Computed values

We ran r2SCAN+rVV10 on C6H4CuN4O2 (P212121, No. 19) and found that its site moments (Cu) is 0.64 μB.
When Hf2Pt2InSb (I-42d, No. 122) is calculated with DFT-r2SCAN, the calculated band gap is 1.01 eV.
Experiment gives MoSeS (P3m1) an optical gap of 1.78 eV (film, 1 layer, 0 K, photoluminescence of the neutral exciton). We ran GW (G₀W₀@r2SCAN) on molybdenum sulfide selenide (MoSeS) (P-6m2, No. 187) and found that its calculated least direct gap is 1.11 eV, its quasiparticle weight at valence top is 0.74, its quasiparticle weight at conduction bottom is 0.74, its calculated band gap with spin-orbit coupling is 0.95 eV and its calculated least direct gap with spin-orbit coupling is 1.02 eV.
When BaPt3Au2 (P6/mmm, No. 191) is calculated with DFT-r2SCAN, the absorption of a small sphere in water (400 to 700 nm) is 17 μm²/μm³ and the absorption of a small sphere in water (700 to 1350 nm) is 4.1 μm²/μm³.
When La4Cu3Zn (Pmm2, No. 25) is calculated with DFT-r2SCAN, the width of hyperbolic range is 0.00 eV and the mean interband ε2 from 800 to 2500 nm is 40.
When TlAgF2 (Amm2) is calculated with DFT-r2SCAN, the hole mass (along a) is 0.51 m_e, the hole mass (along c) is 9.7 m_e and the hole mass (along b) is 11 m_e.
When Zr3CuO (Cmcm, No. 63) is calculated with DFT-r2SCAN, the absorption of a small sphere in water (400 to 700 nm) is 17 μm²/μm³ and the absorption of a small sphere in water (700 to 1350 nm) is 4.8 μm²/μm³.
When Sc2CrInC (P4/mmm, No. 123) is calculated with DFT-r2SCAN, the colour CIELAB (L*) is 72, the colour CIELAB (a*) is -1, the colour CIELAB (b*) is -2 and the colour CIELAB (C*) is 3.
When Ba4Se2IBr (P2/m, No. 10) is calculated with r2SCAN+rVV10, the unscreened plasma energy of free electrons is 3.41 eV, the least unscreened plasma energy over polarisations is 3.31 eV, the lowest plasmon is 1.87 eV, the width of clear window above plasmon is 1.99 eV, the sunlight absorbed by an opaque piece is 55 % and the daylight through a 10 nm film is 93 %.
When Ba3AlN3 (P21/c, No. 14) is calculated with DFT-r2SCAN, the nearest neighbours (Al–N) is 1.93 Å and the nearest neighbours (Ba–N) is 2.59 Å.
We ran DFT-r2SCAN on LaY2MgCo (P4/mmm, No. 123) and found that its interband ε2 (3 eV) is 10 and its interband ε2 (5 eV) is 4.5.
When Sr6P2ON (C2/m, No. 12) is calculated with r2SCAN+rVV10, the energy of formation is -1.38 eV/atom.
When Ga2SeS2 (Cc, No. 9) is calculated with DFT-r2SCAN, the distance to the next valence band is 0.76 eV.
We ran DFT-r2SCAN on Ga2SnF8 (P-3m1, No. 164) and found that its shear modulus is 16.6 GPa, its Young's modulus is 46.3 GPa, its Poisson ratio is 0.39, its density is 4.33 g/cm³, its hydrostatic bulk modulus is 69.2 GPa and its universal anisotropy index is 9.1.
When Hf2ZrZnN (Cmcm) is calculated with DFT-r2SCAN, the quadrupole coupling size (Zr) is 44.3 MHz, the highest NQR line (Zr) is 13.3 MHz, the field gradient Vzz (Zn) is 6.24 ×10²¹ V/m², the field gradient's asymmetry (Zn) is 0.55, the quadrupole coupling size (Zn) is 18.4 MHz and the highest NQR line (Zn) is 5.25 MHz.
When Zr3PN (Cmcm, No. 63) is calculated with DFT-r2SCAN, the states at the Fermi level per eV per atom of its element (Zr 4d) is 0.45, the states at the Fermi level per eV per atom of its element (P 3p) is 0.081 and the states at the Fermi level per eV per atom of its element (N 2p) is 0.067.
We ran r2SCAN+rVV10 on LiTlS (P4/nmm, No. 129) and found that its hole mass (in the ab plane) is 0.67 m_e and its hole mass (along c) is 1.2 m_e.
When V14WRu (Cmmm, No. 65) is calculated with DFT-r2SCAN, the nearest neighbours (V–V) is 2.55 Å, the nearest neighbours (V–Ru) is 2.59 Å and the nearest neighbours (V–W) is 2.59 Å.
When Pd2SnAs (P21/c, No. 14) is calculated with DFT-r2SCAN, the mean Bader basin volume (Pd) is 17.9 Å³, the mean Bader basin volume (Sn) is 19.7 Å³ and the mean Bader basin volume (As) is 18.1 Å³.
When C20H17O2P (Cc, No. 9) is calculated with r2SCAN+rVV10 shifted to the HSE06 gap, the refractive index at 589 nm (perpendicular to the ab plane) is 1.72, the refractive index at 589 nm (along b) is 1.82 and the refractive index at 589 nm (along a) is 1.89.
We ran DFT-r2SCAN on NdCuSb2 (P4/nmm) and found that its elastic constant (C11) is 130 GPa, its elastic constant (C12) is 49.6 GPa, its elastic constant (C13) is 57.6 GPa, its elastic constant (C33) is 85.5 GPa, its elastic constant (C44) is 28.3 GPa and its elastic constant (C66) is 51.9 GPa.
When LiErSeS (R3m, No. 160) is calculated with DFT-r2SCAN, the electron mass (in the ab plane) is 0.42 m_e and the electron mass (along c) is 0.56 m_e.
When Rb2TiI4Cl2 (C2/m, No. 12) is calculated with r2SCAN+rVV10, the nearest neighbours (Ti–Cl) is 2.31 Å, the nearest neighbours (Ti–I) is 2.78 Å and the nearest neighbours (Rb–Cl) is 3.45 Å.
When Ca3Pt2Zn3 (Pnma) is calculated with DFT-r2SCAN, the states at the Fermi level per eV per atom of its element (Ca 3d) is 0.35, the states at the Fermi level per eV per atom of its element (Pt 5d) is 0.13 and the states at the Fermi level per eV per atom of its element (Zn 3d) is 0.005.